Simulation summary

At the HSE06 level, IrWO5 (space group Pm) shows a calculated E_gap of 0.0 eV.
According to r2SCAN, the (110) surface of zircon-type thorium silicate (12.6 Å film) has a calculated E_gap of 4.8 eV.
At the HSE06@PBE level, K3SbO4 (space group P2/c) shows a calculated E_gap of 3.7 eV.
According to PBEsol, the (11-20) surface of VTaN2 (space group P-6m2) (7.1 Å film) has a calculated E_gap of 0.0 eV.
Measurements on BN (P-6m2) find an optical gap of 5.83 eV (film, 1 layer, UV-vis absorption). According to GLLB-SC, a sheet of BN (space group P-6m2) (4 layers) has a calculated E_gap of 7.3 eV.
According to HSE06, ordered Sn0.5Si0.5O2 (space group P321) has a calculated E_gap of 4.2 eV.
At the HSE06@PBE level, the (11-20) surface of ordered CdS0.5Se0.5 (space group P3m1) (4.3 Å film) shows a calculated E_gap of 3.1 eV.
According to GLLB-SC, a two-dimensional crystal of W3S5Te (space group Cm) (2 layers) has a calculated E_gap of 1.4 eV.